DFT results

HSE06 run on SrN6 (Fddd, #70), oxygen dopant on a nitrogen site (3-fold site), 1 out of 36 (remark: doubtful: the cell isn't fully relaxed) finished: calculated widest gap near the Fermi level = 3.079 eV, calculated gap between filled and empty levels = 3.079 eV, net spin moment of the cell = 1 μB, largest spin moment on one atom = 0.205 μB
HISS run on GaAl7As4Sb4 (R3m, #160), neutral aluminum on the arsenic site (site 4 of 4), 48-atom supercell (remark: doubtful: the moment doesn't fit the electron count, so bands are partly filled on this k-mesh) finished: calculated widest gap near the Fermi level = 0.559 eV, calculated gap between filled and empty levels = 0.000 eV, net spin moment of the cell = 1 μB, largest spin moment on one atom = 0.196 μB
DD-RSH-CAM run on glaserite-type Rb3LuP2O8 finished: calculated widest gap near the Fermi level = 9.119 eV, calculated gap between filled and empty levels = 9.119 eV
HSE06 run on Sr2SnO4 (P42/ncm, #138), phosphorus dopant on a tin site, 1 out of 4 finished: calculated widest gap near the Fermi level = 2.729 eV, calculated gap between filled and empty levels = 0.000 eV [observed: undoped Sr2SnO4 (Cmce): optical gap 4.6 eV (roughly, at an unstated temperature, by optical absorption)]
TASK run on Al2PAs (P3m1), neutral As interstitial, 64-atom cell (remark: doubtful) finished: calculated widest gap near the Fermi level = 0.595 eV
PBEsol0 run on CdZn3Se2Te2 (R3m) finished: calculated widest gap near the Fermi level = 1.994 eV, calculated gap between filled and empty levels = 1.994 eV
LDA run on CdZn3S2Te2 (Pm, #6), neutral cadmium interstitial, 32-atom supercell finished: calculated widest gap near the Fermi level = 0.501 eV, calculated gap between filled and empty levels = 0.501 eV
r²SCANh run on RbZn2BO3Cl2 (R32, #155) finished: calculated widest gap near the Fermi level = 5.210 eV, calculated gap between filled and empty levels = 5.210 eV [observed: optical gap 6.26 eV (UV absorption)]
HSE06 run on In3Ga3AlSb7 (Cm, #8), neutral indium on the gallium site (site 2 of 3), 42-atom supercell finished: calculated widest gap near the Fermi level = 0.303 eV, calculated gap between filled and empty levels = 0.303 eV
TASK run on Zr2Sn3S7Se3 (P1, #1) finished: calculated widest gap near the Fermi level = 1.550 eV, calculated gap between filled and empty levels = 1.550 eV
rev-vdW-DF2 run on ScBiSb2Te6 (Cm, #8), neutral antimony vacancy (site 1 of 2), 30-atom supercell finished: calculated widest gap near the Fermi level = 0.752 eV, calculated gap between filled and empty levels = 0.000 eV
HSE06 run on wurtz-stannite Cu2HgSiS4, chromium dopant on a mercury site, 1 out of 4 (remark: doubtful) finished: calculated widest gap near the Fermi level = 1.537 eV
HSE06 run on beta-Ge3N4, gold dopant on a germanium site, 1 out of 18 finished: calculated widest gap near the Fermi level = 1.342 eV, calculated gap between filled and empty levels = 1.342 eV, net spin moment of the cell = 1 μB, largest spin moment on one atom = 0.359 μB
HISS run on SrH2O2 (Pnma, #62), lead dopant on a strontium site, 1 out of 8 finished: calculated widest gap near the Fermi level = 5.836 eV, calculated gap between filled and empty levels = 5.836 eV
HSE06 run on MgZn7O8 (I-42m, #121), nitrogen dopant on an oxygen site (next to 4 Zn), 1 out of 16 (remark: doubtful) finished: calculated widest gap near the Fermi level = 1.471 eV, net spin moment of the cell = 1 μB, largest spin moment on one atom = 0.447 μB
DD-r²SCANH run on H6AlO4I (C2/c), Te substituting for I, 1 in 4 (remark: doubtful) finished: calculated widest gap near the Fermi level = 3.451 eV
HSE06 run on GaAl2N3 (I-4m2, #119), neutral nitrogen vacancy (next to 2 Al and 2 Ga), 54-atom supercell finished: calculated widest gap near the Fermi level = 3.176 eV, calculated gap between filled and empty levels = 0.000 eV [observed: GaAl2N3 (alloy, P63mc): band gap 4.87 eV (film, optical transmittance and reflectance)]
PBEsol run on BaAg2F8 (I422, #97) finished: calculated widest gap near the Fermi level = 1.783 eV, calculated gap between filled and empty levels = 1.783 eV
LDA run on Sc2Bi3SbTe9 (P1, #1) finished: calculated widest gap near the Fermi level = 0.859 eV, calculated gap between filled and empty levels = 0.859 eV
HSE06 run on CuInTe2 (Pmn21, #31) finished: calculated widest gap near the Fermi level = 0.373 eV, calculated gap between filled and empty levels = 0.373 eV [observed: CuInTe2 (I-42d): band gap 0.95 eV]
HSE06+D3 run on Si2SSe3 (Cm, #8) finished: calculated widest gap near the Fermi level = 3.167 eV, calculated gap between filled and empty levels = 3.167 eV
M06-SX run on CdZnS2 (Pmm2, #25), arsenic dopant on a sulfur site (next to 4 Cd), 1 out of 12 finished: calculated widest gap near the Fermi level = 1.372 eV, calculated gap between filled and empty levels = 0.000 eV
evGW@r²SCAN run on beta-TaNO (P21/c, #14), gold dopant on a tantalum site, 1 out of 8 finished: calculated widest gap near the Fermi level = 1.706 eV, calculated gap between filled and empty levels = 1.706 eV [observed: undoped TaNO (P21/c): band gap 2.29 eV]
HSE06 run on YMnGeO5 (P-1, #2), indium dopant on a germanium site, 1 out of 4 finished: calculated widest gap near the Fermi level = 2.551 eV, calculated gap between filled and empty levels = 2.551 eV, net spin moment of the cell = 1 μB, largest spin moment on one atom = 3.447 μB